Simulation summary

[HSE06@PBE] WMoS4, 2D sheet, +1% uniaxial strain along the shortest lattice vector: electron affinity = 3.66 eV
[PBEsol] K3VBi2O9 (P4/mmm, tetragonal): E_f = -1.47 eV atom⁻¹
[PBEsol] Pr2O3 (P-3m1): cell volume per atom = 14.5 Å³/atom; vs measured: Pr2O3 (P321): volume 15.40 Å³/atom (diffraction)
[PBE] TiS2, sheet: mean NN distance = 2.431 Å, thickness excluding van der Waals radii = 2.839 Å, a-axis lattice constant = 3.418 Å, ⟨dNN⟩ (Ti site, 6-fold coordination) = 2.431 Å
[r2SCAN] Sr2Co2Zn5F18 (P-1, triclinic): maximum local spin moment = 2.760 Bohr magnetons
[PET-OMAD-S (machine-learned potential)] Nb2Mo (P-3m1): bulk modulus B = 179 GPa
[PBE] Ge2PBr, 2D sheet, -1.2% uniaxial strain along the shortest lattice vector: electron affinity = 4.32 eV
[PBE] Cu2Co3Ni3 (P4mm): magnetic moment per atom = 0.85 μB/atom
[PBE] LaScO3 (P3m1, trigonal): directional harmonic mean hole mass ⟨1/mh*⟩⁻¹ = 2.056 m0
[AM05] Mn3FePd3Ni (Imm2, orthorhombic), ε_[100] = +3%, uniaxial (remark: not the ground state): magnetic moment per atom = 2.04 μB/atom
[SevenNet-0 (machine-learned potential)] HfSi5C6 (P3m1, trigonal): frequency of the lowest Γ-point optical mode (negative values denote imaginary frequencies) = 56.21 cm-1
[LDA] WReS4 (P-6m2, hexagonal): average DOS within approximately ±0.2 eV of the Fermi level = 0.583 states/eV per atom
[PW91] rock-salt ScN (Fm-3m), on the lattice of HfN: theoretical Eg = 0.00 eV; vs measured: unstrained ScN (rock salt, Fm-3m): band gap 1.2 eV (ARPES)
[PBE] Pb2BiTaO6 (P4/mmm, tetragonal): mass per unit volume = 9.542 g/cm³, mean NN distance = 2.243 Å, a-axis lattice constant = 4.271 Å, unit-cell parameter c = 8.591 Å, ⟨dNN⟩ (Pb site, 12-fold coordination) = 3.031 Å
[PBE] LaAlO3 (P3m1): theoretical lowest direct band-gap energy E_dir = 2.472 eV; vs measured: LaAlO3 (perovskite, R-3c): band gap 5.6 eV
[GW (G₀W₀@PBE)] GaAlN2 (P3m1), +1% biaxial strain in the (0001) plane (remark: doubtful: the step to a band edge, which was taken from another method's bands, may not hold here): theoretical Eg = 3.96 eV
[PBE+D4] beta-Sb2Te3: E_f = -0.08 eV atom⁻¹; vs measured: Sb2Te3 (rhombohedral, R-3m): formation enthalpy -56.5 kJ/mol (298 K)
[HSE06] VSn2S6 (P-3m1, trigonal), ε_[0001] = +3%, uniaxial: maximum local spin moment = 1.191 Bohr magnetons
[PBEsol] δ-AuSn, ε_[11-20] = -2%, uniaxial: average DOS within approximately ±0.2 eV of the Fermi level = 0.322 states/eV per atom, ⟨vF⟩ = 11.36 10⁵ m/s, stress along the uniaxial loading direction (positive for tension) = -0.570 GPa
[PBEsol] rock-salt InN (Fm-3m, cubic): bulk modulus B = 179 GPa; vs measured: bulk modulus 170 GPa (rocksalt)
[PBEsol] body-centered tetragonal ZnO, at p = 1.5 GPa: volume strain εV = -1.150 %
[AM05] Ga2Te3 (Cc): cell volume per atom = 31.6 Å³/atom
[PBEsol] Cs2CuInBr6 (Fm-3m, cubic), at p = 1.5 GPa: cell volume per atom = 29.1 Å³/atom
[PBE] NbP (P6_3/mmc, hexagonal): cell volume per atom = 16.0 Å³/atom
[r2SCAN] HfWN2 (P-6, hexagonal): E_f = -1.20 eV atom⁻¹
[PBEsol] AuAgCd2 (Fm-3m, cubic), same cell size and shape as AuAgZn2: mean NN distance = 2.703 Å, ⟨dNN⟩ (Cd site, 8-fold coordination) = 2.703 Å
[MS2] NbVN2 (P-6m2, hexagonal): E_f = -1.22 eV atom⁻¹
[PBEsol] beta-Sn (I41/amd), -1% biaxial strain in the (001) plane: strain perpendicular to the (001) plane = 0.613 %
[PBE] Fe3Pt3PdNi5 (Pm): cell volume per atom = 12.9 Å³/atom
[PBE] GaAlPSb (P3m1, trigonal): cell volume per atom = 25.6 Å³/atom
[PBE+U] MnPtF4 (I4/mcm): a-axis lattice constant = 5.427 Å, unit-cell parameter c = 10.62 Å
[PET-OMAD-S+D3(BJ) (machine-learned potential)] HfZr3O8 (Amm2, orthorhombic): cell volume per atom = 10.8 Å³/atom